First-principles data

| Compound | Symmetry | Case | Functional | Result | expt. |
|---|---|---|---|---|---|
| MoCu<sub>2</sub> | Fd-3m | lattice fixed to that of MoNi<sub>2</sub> | MS2 | average DOS within approximately ±0.2 eV of the Fermi level 0.793 states/eV per atom | - |
| RhCd | P2<sub>1</sub>3 | - | DFT-HSE06 | formation energy per atom 0.01 eV per atom | - |
| alpha-Ga<sub>2</sub>O<sub>3</sub> | - | +3% equibiaxial strain in (10-10), other strain components zero | HSE06+BSE | 589 nm refractive index with excitonic contributions included 2.110 | Ga2O3 (R-3c): refractive index 2.01 (film, 269 nm, at 633 nm, spectroscopic ellipsometry) |
| Ti2Ru3Ni | R-3m | - | DFT-PBEsol | min. optical phonon freq. at Γ (imag. as negative) -84.86 cm-1 | - |